- Al1 Li1 Mg14 O16 (#123): r²SCAN volume 9.2 Å^3/atom
- Ru3P2 (P-4m2): r²SCAN volume 13.9 Å^3/atom
- Co25 Ru4 (#217): r²SCAN volume 11.3 Å^3/atom
- BaPb3-type yttrium trialuminide: PBEsol volume 19.0 Å^3/atom
- Ag2 O4 Si1 Zn1 (#7): r2SCANh volume 12.9 Å^3/atom [lab value: volume 12.98 Å³/atom (diffraction)]
- O3 Sn1 Ti1 (#87): r²SCAN volume 14.4 Å^3/atom
- Ba2 Ni1 O6 Os1 (#164): r²SCAN volume 13.3 Å^3/atom [lab value: volume 13.36 Å³/atom (diffraction)]
- Er1 F6 Mo1 (#225): r2SCAN+U volume 18.5 Å^3/atom
- Cu24 P1 Se32 Ta7 (#215): r2SCANh volume 23.3 Å^3/atom
- Ag1 N1 Ti3 (#221): r²SCAN volume 14.1 Å^3/atom
- monoclinic Li2ZrO3 (C2/c): r2SCAN+rVV10 volume 10.0 Å^3/atom
- Au1 Eu2 Pb1 (#123): r²SCAN volume 28.6 Å^3/atom
- Gd2 Hg1 (#139): r²SCAN volume 28.6 Å^3/atom
- Zr7Nb(P2O7)8 (P-1): PBE0 volume 15.0 Å^3/atom
- Cu16 Mg1 Ni47 (#139): r²SCAN volume 10.8 Å^3/atom
- Ca3EuO4 (R-3m): r2SCAN+rVV10 volume 14.2 Å^3/atom